Relaxed structures from a DFT study of H on F's site in MgF2 (P42/mnm)

They can include metastable forms and reference structures, such as a clean host or a free molecule. Learned potentials proposed many of the starting structures, and made any amorphous part.

A periodic cell (F51HMg26, charge +2), relaxed in r2SCAN:
78
Lattice="9.2388 0 -3.0447 0 4.6194 -9.1341 4.6194 9.2388 0" pbc="T T T"
F 10.399 13.137 -10.833
F 8.194 5.554 -10.694
F 10.19 8.286 -10.683
F 8.341 10.076 -10.651
Mg 6.952 7.117 -10.578
Mg 11.566 11.392 -10.637
Mg 9.265 4.659 -9.257
F 10.665 6.067 -9.174
F 8.023 12.406 -9.189
F 12.533 12.424 -9.238
H 5.604 13.126 -9.154
Mg 4.704 4.665 -9.141
F 6.004 6.126 -9.146
F 3.167 7.748 -9.137
F 7.901 7.869 -9.078
Mg 4.65 9.227 -9.104
Mg 9.29 9.231 -9.113
F 6.037 10.658 -9.133
F 10.625 10.672 -9.119
F 1.047 3.858 -7.958
F 3.671 5.543 -7.666
F 8.335 5.528 -7.691
Mg 7.032 11.55 -7.655
F 5.609 3.793 -7.634
Mg 6.98 6.95 -7.578
F 5.572 8.345 -7.583
F 10.235 8.369 -7.578
F 3.669 9.995 -7.578
F 8.362 10.128 -7.603
F 12.981 10.172 -7.565
Mg 11.597 11.588 -7.641
Mg 2.469 7.066 -7.457
Mg 9.238 4.651 -6.156
F 6.006 10.73 -6.164
F 3.246 3.256 -6.143
F 7.897 3.251 -6.146
Mg 4.622 4.675 -6.122
F 6.007 6.092 -6.085
F 10.603 6.055 -6.092
Mg 9.304 9.277 -6.091
F 10.633 10.732 -6.092
F 7.95 7.823 -6.03
F 3.325 7.867 -5.956
Mg 4.708 9.266 -6.022
Mg 6.929 2.5 -4.653
Mg 2.297 2.349 -4.643
F 10.171 3.693 -4.583
F 0.938 3.766 -4.649
F 5.567 3.836 -4.59
F 8.313 5.498 -4.58
F 3.701 5.556 -4.579
Mg 11.542 6.781 -4.57
Mg 6.936 6.936 -4.554
F 8.31 10.152 -4.608
Mg 2.34 6.948 -4.517
F 5.611 8.413 -4.462
F 12.802 10.167 -4.54
F 10.396 8.504 -4.39
F 3.31 3.232 -3.182
F 7.84 3.222 -3.052
Mg 9.233 4.598 -3.064
Mg 4.641 4.693 -3.073
F 1.434 1.439 -3.007
F 5.998 1.491 -3.048
F 10.575 6.011 -3.034
F 5.989 6.115 -2.992
F 12.545 7.565 -3.042
F 7.88 7.814 -3.01
Mg 4.616 9.296 -2.953
Mg 9.07 9.313 -3.048
Mg 11.957 9.322 -3.043
F 3.298 7.798 -2.93
Mg 2.439 2.473 -1.673
F 3.661 0.924 -1.482
F 5.521 3.769 -1.535
F 3.638 5.383 -1.51
Mg 7.004 6.884 -1.499
F 5.678 8.491 -1.159
